DFT (PBEsol) gives the (100) surface of TiSi (titanium silicide) (Cmmm, No. 65) (film thickness 10.9 Å) an E_vac − E_F of 3.90 eV.
DFT (PBEsol) predicts that Ag substituting for Zn in C15 MgZn2 (Fd-3m) (1 in 16) (remark: doubtful: the k-mesh, or the interpolation on it, may be too coarse) has a density of states within about 0.4 eV of the Fermi energy of 0.286 states/eV per atom.
rigid-ion Morse (force field) gives CoNiTi2O6 (cobalt nickel titanium oxide) (R3, No. 146) (remark: not the ground state) a volume of 10.5 Å³/atom.
PBE+D3 predicts that SnSiO4 (P-421m, No. 113) (remark: doubtful: it includes the strain energy of another functional's geometry) has a formation energy from the elements of -1.96 eV/atom.
AM05 predicts that P replacing Se (P_Se) in Sn4S5Se2Te (Cm, No. 8) (1-in-4 replacement) has a theoretical gap between the highest occupied and lowest unoccupied levels of 0.000 eV.
DFT (PBE) gives neutral H in an interstitial position (H_i) in Ge7Si5 (P1, No. 1) (simulation box of 24 atoms) a maximum change in position of a host atom of 0.525 Å.
DFT (PBE) predicts that Co2NiAl (I4/mmm) has a density of states within about 0.2 eV of the Fermi energy of 1.213 states/eV per atom, a Fermi-surface average of v_F of 2.232 10⁵ m/s, an electron spin polarization in an energy window around E_F of -69.69 % and a maximum spin magnetic moment on a single atom of 1.282 μB.
DFT (LDA) predicts that a 2D sheet of ZrHf3Se7Te (Cm, No. 8) (1-layer slab) (remark: doubtful) has a density of states within about 0.2 eV of the Fermi energy of 0.120 states/eV per atom.
PBE+D3(BJ) predicts that Sb substituting for Se in Bi2Te2Se (R-3m) (under -1% of biaxial strain in the (0001) plane (on the ordered crystal's own axes), 14.3% Sb) has a lattice parameter a of 4.255 Å, an average bond length at the dopant site (6 nearest neighbors) of 3.112 Å and a change in cell volume per atom of 0.035 %.
DFT (PBEsol) gives a neutral Sb antisite on the As site (Sb_As) in In6P3As2Sb (P-4m2, No. 115) (24-site supercell, all Δμ = 0 relative to the elemental phases) a formation energy of 0.47 eV.
PBE+D3 predicts that SnSi2S2O4 (P1) has a theoretical energy band gap of 1.63 eV.
DFT (PBE) predicts that an Al4As3Sb(010) slab (Cm, No. 8) (film thickness 10.4 Å) has a conduction band minimum below the vacuum level of 4.45 eV.
PBEsol+D3(BJ) gives a B1 RbF(001) slab (film thickness 14.0 Å) an ionization potential of 5.42 eV.
DFT (PBE) gives a (111) film of PtNi3 (about 8 Å thick, with Fe for the outermost Pt) an E_vac − E_F of 5.00 eV.
DFT (r2SCAN) gives a neutral Te vacancy (V_Te) (next to 3 Bi) in a sheet of MnBi2Te4 (manganese bismuth telluride) (simulation box of 28 atoms) a total spin magnetic moment of the cell of 20 μB and a maximum spin magnetic moment on a single atom of 4.229 μB.
revPBE+D3(BJ) predicts that a 2D sheet of Sb2Te3 (R-3m, No. 166) (3 ML) has a conduction band minimum below the vacuum level of 3.46 eV.
MACE-MPA-0 (machine-learned potential) gives a rutile GeO2(101) slab (P42/mnm, No. 136) (film thickness 7.3 Å) a γ_surf of 1.43 J/m2.
DFT (PBE) gives Ni4Pt2Si3 (nickel platinum silicide) (Amm2, No. 38) a density of states within about 0.4 eV of the Fermi energy of 0.268 states/eV per atom.
DFT (LDA) predicts that a sheet of AlBN2 has an ionization potential of 5.63 eV.
r2SCAN+D3(BJ) gives a neutral Ti antisite on the Nb site (Ti_Nb) in NbTiS4 (niobium titanium sulfide) (P-6m2, No. 187) (simulation box of 24 atoms) a density of states within about 0.4 eV of the Fermi energy of 0.406 states/eV per atom.
DFT (r2SCAN) predicts that Zn replacing Al (Zn_Al) (site 2 of 2) in Al2In3NAs4 (Cm, No. 8) (1-in-6 replacement) (remark: doubtful: it includes the strain energy of another functional's geometry) has a substitution energy E_sub of 1.12 eV.
revPBE predicts that P replacing Ge (P_Ge) (site 1 of 7) in Ge7Si3 (Cm, No. 8) (1-in-21 replacement) (remark: doubtful: it includes the strain energy of another functional's geometry) has a substitution energy E_sub of 0.52 eV.
DFT (LDA) gives the (110) surface of Na3Bi intermetallic (Fm-3m, No. 225) (film thickness 13.4 Å) a theoretical energy band gap of 0.00 eV. In the lab, Na3Bi (monolayer (single triple layer), (001) oriented, P63/mmc) shows a band gap of 0.44 eV (monolayer, film, 5 K, scanning tunnelling spectroscopy).
optB88-vdW gives a 2D sheet of Pt4Se5S3 (remark: doubtful) an ionization potential of 6.02 eV.
DFT (PBE) predicts that GeSi5N8 (Pm) has a lattice parameter a of 7.742 Å, a b of 2.965 Å and a lattice parameter c of 7.770 Å.
PBE+D3(BJ) predicts that Cd replacing Ga (Cd_Ga) in Al3GaAs2SbP (Pm, No. 6) (1-in-4 replacement) (remark: doubtful: it includes the strain energy of another functional's geometry) has a substitution energy E_sub of 0.98 eV.
PBE+D3(BJ) gives a 2D sheet of SnSSe (P63mc, No. 186) (2 ML) (remark: doubtful) an ionization potential of 6.35 eV.
PBE+D3(BJ) gives a neutral Se vacancy (V_Se) (site 2 of 6) in Hf4SSe6Te (Pm, No. 6) (simulation box of 24 atoms) (remark: doubtful: the moment doesn't fit the electron count, so bands are partly filled on this k-mesh) a total spin magnetic moment of the cell of 1.589 μB and a maximum spin magnetic moment on a single atom of 0.234 μB.
DFT (PBEsol) predicts that B1 RbBr has a lattice parameter a of 6.848 Å, a mass density of 3.421 g/cm3, an avg. NN distance r_NN of 3.424 Å and a shortest interatomic distance of 3.424 Å. Experiment gives RbBr (Fm-3m) a = 6.85 Å (rock-salt, 298 K) and a density of 3.35 g/cm³ (single crystal, 300 K).
DFT (PBE) predicts that the (0001) surface of Pt2Si3 (P63/mmc) (6.1 Å film) has an avg. NN distance r_NN of 2.423 Å, a slab thickness between the outermost nuclei of 4.036 Å and a shortest interatomic distance of 2.364 Å.
DFT (PBE) gives the (010) surface of PdSeS (P212121) (11.5 Å film) an E_vac − E_F of 4.57 eV.
DFT (PBE) gives S replacing N (S_N) in epsilon-Fe3N (1-in-6 replacement) a lattice parameter a of 4.724 Å, a lattice parameter c of 4.373 Å, an average bond length at the dopant site (6 nearest neighbors) of 2.145 Å and a change in cell volume per atom of 4.402 %.